{"compound": "MnWO4 (manganese tungstate)", "space_group": "P2/c", "system": "collinear AFM, moments changing sign from one (001) plane to the next", "method": "GGA-PBEsol", "V/N [Å^3/atom]": 11, "lab value": "MnWO4 (P2/c): volume 11.58 Å³/atom (diffraction)"}
{"compound": "Li2SrSnS4", "space_group": "I-42m", "system": "at p = 2 GPa", "method": "HSE06@PBE", "computed band-gap energy [eV]": 3.6, "lab value": "Li2SrSnS4 (I-42m) at ambient pressure: band gap 3.1 eV (powder, optical absorption edge)"}
{"compound": "KO3Cl", "space_group": "Pnma", "method": "GLLB-SC", "conduction-band effective mass [m_0]": 3.23}
{"compound": "MoSTe", "space_group": "R3m", "method": "DFT-LDA", "V/N [Å^3/atom]": 20}